Computed values

- rhombohedral S (R$\bar{3}$): LAK calculated bandgap 2.45 eV; vs experiment: S (Fddd): band gap 2.6 eV (300 K)
- Cs$_{2}$Cd$_{3}$Te$_{4}$ (Ibam), structure relaxed with r2SCAN+rVV10: G0W0 from r²SCAN, plus r²SCAN's shift by spin-orbit coupling calculated bandgap 2.76 eV; vs experiment: band gap 2.45 eV (single crystal, direct, undoped)
- ZnSc2S4 (Fd-3m): HSE06+D3 calculated bandgap 1.51 eV; vs experiment: optical gap 2.1 eV (spinel, optical absorption)
- cubic ZrW$_{2}$O$_{8}$ (P2$_{1}$3), at the r2SCAN geometry: evGW0 calculated bandgap 6.35 eV; vs experiment: band gap 4.0 eV
- double perovskite Ba$_{2}$MgWO$_{6}$ (Fm$\bar{3}$m): B3LYP calculated bandgap 4.66 eV
- Ca$_{12}$Al$_{14}$O$_{33}$ (I$\bar{4}$): HSE06+D3 calculated bandgap 3.28 eV; vs experiment: Ca12Al14O33 (C12A7, I-43d): band gap 7.0 eV
- La$_{4}$FeSb$_{2}$S$_{10}$ (Pbcm), at the r2SCAN geometry: DFT-HSE06 calculated bandgap 2.02 eV; vs experiment: La4FeSb2S10 (phase not stated): optical gap 1.0 eV
- brownmillerite Sr$_{2}$Co$_{2}$O$_{5}$ (Ima2): DFT (LDA) calculated bandgap 0.00 eV
- In$_{4}$Te$_{3}$ (Pnnm), structure relaxed with r2SCAN+rVV10: PBE0 calculated bandgap 1.01 eV; vs experiment: band gap 0.48 eV
- Fe4O5 (Cmcm): r²SCAN0 calculated bandgap 0.00 eV
- K$_{4}$Ge(P$_{2}$S$_{6}$)$_{2}$ (C2/c), structure relaxed with r2SCAN+rVV10: HISS calculated bandgap 3.60 eV; vs experiment: K4Ge(P2S6)2 (monoclinic): band gap 3.0 eV (single crystal)
- Mn$_{3}$Ta$_{2}$O$_{8}$ (I4$_{1}$/a): PBE0 calculated bandgap 4.58 eV
- delafossite LaCuO$_{2}$: DFT-PBEsol calculated bandgap 2.38 eV
- kamiokite (Fe$_{2}$Mo$_{3}$O$_{8}$): r²SCANh calculated bandgap 1.20 eV; vs experiment: band gap 1.08 eV (300 K, ellipsometry)
- Cs2TlAgBr6 (Fm-3m): optB86b-vdW calculated bandgap 0.00 eV; vs experiment: band gap 0.95 eV (double perovskite, direct, parity-forbidden transition)
- cubic BaF$_{2}$: r²SCANh calculated bandgap 8.40 eV; vs experiment: band gap 11.0 eV (cubic fluorite)
- Sr$_{2}$SnSe$_{5}$ (P2$_{1}$2$_{1}$2): AM05 calculated bandgap 0.95 eV
- Cs$_{2}$CuNbSe$_{4}$ (Fddd): r²SCAN0 calculated bandgap 3.49 eV
- rock-salt VO (Fm-3m): r²SCAN0 calculated bandgap 4.68 eV
- α-quartz-type GaAsO$_{4}$: HSE06+D3 calculated bandgap 5.52 eV
- B1 MgO, at the r2SCAN geometry: QSGW calculated bandgap 9.64 eV; vs experiment: band gap 7.8 eV (rock-salt, approximate)
- Pb$_{2}$O$_{3}$ (P2$_{1}$/c), at the r2SCAN geometry: QSGW with the vertex calculated bandgap 2.53 eV
- FePS3 (C2/m): HSE06+D3 (remark: D3 may have made this false) calculated bandgap 2.82 eV
- Cs$_{2}$KMnF$_{6}$ (Fm$\bar{3}$m): rev-vdW-DF2 calculated bandgap 0.32 eV
- jeppeite (K$_{2}$Ti$_{6}$O$_{13}$), at the r2SCAN geometry: r²SCAN with its own U and V calculated bandgap 4.71 eV; vs experiment: band gap 3.5 eV (powder)
- wurtz-kesterite Li$_{2}$ZnSnSe$_{4}$, at the r2SCAN geometry: DD-r²SCANH with spin-orbit coupling calculated bandgap 2.99 eV; vs experiment: band gap 1.87 eV (monoclinic)
- La$_{2}$Ti$_{2}$O$_{7}$ (P2$_{1}$), at the r2SCAN geometry: an optimally tuned hybrid with spin-orbit coupling calculated bandgap 4.80 eV; vs experiment: band gap 3.8 eV (monoclinic perovskite)
- brucite Mg(OH)$_{2}$ (P$\bar{3}$m1): AM05 calculated bandgap 4.35 eV
- Rb$_{3}$Sb$_{2}$Br$_{9}$ (P$\bar{3}$m1), structure relaxed with r2SCAN+rVV10: QSGW calculated bandgap 3.72 eV; vs experiment: optical gap 2.48 eV
- Li$_{2}$In$_{2}$SiS$_{6}$ (Cc): DFT-HSE06 calculated bandgap 3.32 eV; vs experiment: band gap 3.61 eV (powder)
- CoSb$_{3}$ (Im$\bar{3}$): DFT-HSE06 calculated bandgap 0.69 eV; vs experiment: band gap 0.2 eV (skutterudite, approximate)
- WCoBa$_2$O$_6$ (Fm$\bar{3}$m): DFT-PBEsol calculated bandgap 0.00 eV; vs experiment: band gap 2.46 eV (powder, diffuse reflectance)